Simulation summary

HfGeSi2O8 (Imm2), pressurized to 20 GPa | vdW-DF-cx | average electron effective mass: 0.52 m0
molybdic oxide, sheet, +1% in-plane uniaxial strain perpendicular to the shortest lattice vector | PBE | electron affinity: 6.46 eV
Cs3LuBr6 (Fm-3m), at 1.5 GPa | PBEsol | computed bandgap energy: 4.21 eV
Sc2GaN3 (P63/mmc) | PBE | energy relative to the P3m1 ordering with 17% unlike pairs: 11.43 meV per atom
HgZn4S4Se (R3m) | Stillinger-Weber (force field) | atomic volume: 21.5 Å3/atom
tetragonal perovskite SRO (I4/mcm) | PET-OMat-S (machine-learned potential) | atomic volume: 12.4 Å3/atom; vs experiment: SrRuO3 (Pnma): volume = 12.08 Å³/atom (diffraction)
cubic SrTiO3 (Pm-3m) | HSE06 | computed Eg^dir: 3.712 eV; vs experiment: smallest direct gap = 3.85 eV (spectroscopic ellipsometry at room temperature)
Hf2NbTiSi4 (Pm) | r2SCAN+SOC (remark: doubtful: it includes the strain energy of another functional's geometry) | formation energy per atom: -0.77 eV atom⁻¹
VHfS3Se (P3m1) | rev-vdW-DF2 | atomic volume: 20.2 Å3/atom
Cd2InO (Cmcm) | MACE-MPA-0 (machine-learned potential) | formation energy per atom: -0.47 eV atom⁻¹
zinc(II) selenide, fixed ZnS cell | PBEsol | nearest-neighbor distance averaged over all atoms: 2.317 Å | average distance from the Se site to its 4 nearest neighbors: 2.317 Å
molybdenum diselenide, sheet, +1.2% in-plane uniaxial strain perpendicular to the shortest lattice vector | HSE03 | ionization potential: 5.63 eV
HfSiO4 (P2) | LDA (remark: doubtful: it includes the strain energy of another functional's geometry) | formation energy per atom: -3.23 eV atom⁻¹; vs experiment: HfSiO4 (hafnon (zircon structure), I41/amd): formation enthalpy = -2050.6 kJ/mol (298 K, drop solution calorimetry)
Zn3S2Te (I-4m2) | Stillinger-Weber (force field) | elastic stiffness constant C44: 26.62 GPa | Poisson's ratio (Voigt–Reuss–Hill average): 0.354 | polycrystalline longitudinal sound velocity: 5.229 km s⁻¹ | polycrystalline transverse sound velocity: 2.484 km s⁻¹ | Debye temperature from elastic wave velocities: 293.4 K
willemite-II Si3N4 (I-43d), +3% biaxial strain in the (001) plane | HSE06@PBE | computed Eg^dir: 5.504 eV; vs experiment: unstrained Si3N4 (c (cubic), Fd-3m): band gap = 4.8 eV
Hf3Mg2O8 (P6_3mc) | SevenNet-l3i5 (machine-learned potential) | formation energy per atom: -3.21 eV atom⁻¹
PdAg3 (I4/mmm), +3% uniaxial strain along [001] | PBE | a: 4.071 Å | cell length c: 8.299 Å | ρ_calc: 10.38 g/cm3 | nearest-neighbor distance averaged over all atoms: 2.878 Å | min. Ag–1NN distance: 2.878 Å | longest Ag bond length in the first coordination shell: 2.906 Å
ZrTiN2 (Pmmn) | PBE | a: 3.132 Å | b: 4.457 Å | cell length c: 6.268 Å | ρ_calc: 6.343 g/cm3 | nearest-neighbor distance averaged over all atoms: 2.173 Å
carbon (Cmcm) | r2SCAN | relative energy (diamond lattice taken as zero): 260.9 meV per atom
ordered Hf0.5Zr2.5Ti2Si3 (Amm2), ε_biax = +2% in the (001) plane | PET-OMAD-S (machine-learned potential) | atomic volume: 17.5 Å3/atom
GeTiO4 (P63mc) | r2SCAN | lowest optical phonon frequency at Γ (imaginary shown as negative): -56.54 cm^-1 | direction-averaged optical dielectric constant: 2.516 | direction-averaged n(0): 1.586 | Δn (ne − no): 0.003
GaTlSeTe (R3m) | r2SCAN+D3(BJ) | formation energy per atom: -0.33 eV atom⁻¹
Si3GeSn2 (Imm2) | SCAN | atomic volume: 24.8 Å3/atom
hafnium mononitride (P6_3/mmc) | PBEsol | ρ_calc: 13.44 g/cm3 | nearest-neighbor distance averaged over all atoms: 2.288 Å | a: 3.120 Å | average distance from the Hf site to its 6 nearest neighbors: 2.288 Å; vs experiment: HfN (cubic, Fm-3m): density = 13.9 g/cm³